Calculations on In3GaSe4 [P3m1] with r2SCAN+D3(BJ) yield a formation energy from the elements of -0.65 eV/atom. With HISS, we obtain for Sr2Rh4BiSb3 [C222] a density of states within about 0.4 eV of the Fermi energy of 0.506 states/eV per atom. With r2SCAN+D3(BJ), we obtain for the (100) surface of VO [P4/nmm] (4.2 Å film) a theoretical energy gap of 0.00 eV. Calculations on Ta₄NbW(101) surface [P4/mmm] (9.3 Å thin film) with DFT-r2SCAN yield a theoretical energy gap of 0.00 eV. Calculations on Cs₄PtO₄(100) surface [I4/m] (8.5 Å thin film) with DFT-HSE06 yield a theoretical energy gap of 1.17 eV. Calculations on Au substituting for Cu in Nb4CuSi [P4/mcc] (1 in 4) with DFT-r2SCAN yield a density of states within about 0.4 eV of the Fermi energy of 0.832 states/eV per atom. Calculations on a neutral Ga vacancy (next to 3 As and 1 P) in Ga3P2As [Pmn21] (24-atom cell) with DFT-r2SCAN yield a mean outward NN displacement Δr around the defect of -0.143 angstrom and a maximum host-atom displacement of 0.268 angstrom. With DFT-r2SCAN, we obtain for Te(P) in SrAuP [Pmmm] (25% Te doping) an a-axis lattice constant of 4.425 angstrom, a lattice constant b of 4.383 angstrom, a lattice constant c of 7.694 angstrom, a doped-site bond distance d_avg, averaged over the 3 nearest neighbours of 2.789 angstrom and a volume change per atom of 6.742 %. With DFT (LDA), we obtain for Zr₂NiGe₂ [C2/m] a density of states within about 0.2 eV of the Fermi energy of 0.557 states/eV per atom. Calculations on LaNiGe₂(001) surface [Cmcm] (4.2 Å thin film) with DFT-r2SCAN yield an average nearest-neighbor distance of 2.536 angstrom, a film thickness (nucleus to nucleus) of 2.324 angstrom and a minimum interatomic distance of 2.332 angstrom. Calculations on v(P)⁰ (next to 4 Sc, 4 Ti and 1 Zr) in ScZrTi₂P₂ [I4mm] (30-atom supercell, elemental reference states) with DFT (LDA) (remark: doubtful: it includes the strain energy of another functional's geometry) yield a ΔEf of 5.13 eV. Calculations on a neutral P vacancy (site 5 of 5) in In2Al4P5As [P3m1] (48-atom cell) with DFT (LDA) (remark: doubtful: the moment doesn't fit the electron count, so bands are partly filled on this k-mesh) yield a total spin moment per cell of 0.556 μB and a maximum atom-resolved spin moment of 0.036 μB. Calculations on In(Ge) (5-fold site) in ThIr₂Ge₂ [Cmme] (1-in-12 replacement) with DFT-r2SCAN yield a density of states within about 0.4 eV of the Fermi energy of 0.471 states/eV per atom. With DFT-r2SCAN, we obtain for diamond cubic Sn a theoretical energy gap of 0.00 eV. Experiment gives it a band gap of 0 eV (at an unstated temperature). Calculations on CrGeO₄ [I4₁md] with DFT-PBEsol yield an elastic tensor component C13 of 170.4 GPa, an elastic tensor component C33 of 506.0 GPa, an elastic tensor component C44 of 142.4 GPa, a maximum atom-resolved spin moment of 1.771 μB, a νH of 0.278 and a longitudinal wave speed cL in a polycrystal of 8.686 km s⁻¹. Calculations on W₂Cr [I4/mmm] with PBEsol+DMFT yield a max. long-lived d moment (PM state) of 0.089 μB, a largest instantaneous d-shell magnetic moment of 1.840 μB and a quasiparticle mass renormalisation of 1.091. Calculations on the (001) surface of LiAs [P21/c] (9.4 Å film) with DFT-PBEsol yield an average nearest-neighbor distance of 2.556 angstrom, a film thickness (nucleus to nucleus) of 7.913 angstrom and a minimum interatomic distance of 2.471 angstrom. With DFT-HSE06, we obtain for the (110) surface of Y2PtAl [P4/mmm] (5.0 Å film) a theoretical energy gap of 0.00 eV. Calculations on Ba₂La₄As₃N₂ [I4/mmm] with HISS yield a theoretical energy gap of 0.00 eV. Calculations on Ba₂Al₃ [P-1] with DFT-r2SCAN yield an a-axis lattice constant of 6.915 angstrom, a lattice constant b of 6.915 angstrom and a lattice constant c of 7.827 angstrom. Calculations on Ga₃NAsSb(100) surface [Imm2] (3.7 Å thin film) with DFT (LDA) (remark: doubtful: it includes the strain energy of another functional's geometry) yield a surface energy γ of 0.51 J/m2. Calculations on Nb2Al3Pt3 [Pmmn] with DFT-HSE06 yield a theoretical energy gap of 0.00 eV. Calculations on a neutral Te-on-Cu antisite (11-fold site) in Cu2Te [C2/m] (24-atom cell) with rVV10 yield a density of states within about 0.4 eV of the Fermi energy of 0.316 states/eV per atom. With DFT-HSE06, we obtain for Y8BTe4S3 [R-3m] a density of states within about 0.4 eV of the Fermi energy of 0.273 states/eV per atom. Calculations on SrCa₂Mg₂Ga₂ [R-3m] with DFT-PBEsol yield a bulk elastic modulus of 31 GPa. With DFT-r2SCAN, we obtain for Sc(Pt)⁰ (site 2 of 4) in Ca₂ScPt₇P₃ [I-4m2] (26-site supercell) a mean outward NN displacement Δr around the defect of -0.066 angstrom and a maximum host-atom displacement of 0.368 angstrom. Calculations on Hf(Ga) in hexagonal YGaO₃ [P6₃cm] (1-in-6 replacement) with DFT-r2SCAN yield an a-axis lattice constant of 6.113 angstrom, a lattice constant c of 11.77 angstrom, a doped-site bond distance d_avg, averaged over the 5 nearest neighbours of 2.031 angstrom and a volume change per atom of 3.282 %. With rVV10, we obtain for RuCo₂Ni₂Si₁₀ [I4/mmm] a density of states within about 0.4 eV of the Fermi energy of 0.309 states/eV per atom. Calculations on V₃Al(110) surface [P4/mmm] (4.3 Å thin film) with SOGGA yield a WF of 4.74 eV. With r2SCAN-L, we obtain for Ru₂CoNiAl₄ [Cmmm] a theoretical energy gap of 0.00 eV. Calculations on As substituting for Si (site 2 of 7) in Si7C [Pm] (1 in 28) with DFT-HSE06 yield a density of states within about 0.4 eV of the Fermi energy of 0.114 states/eV per atom. With PET-OMat-S (machine-learned potential), we obtain for v(Zn)⁰ (site 1 of 3) in HgZnSTe [P3m1] (36-atom supercell, elemental reference states) a ΔEf of 2.13 eV.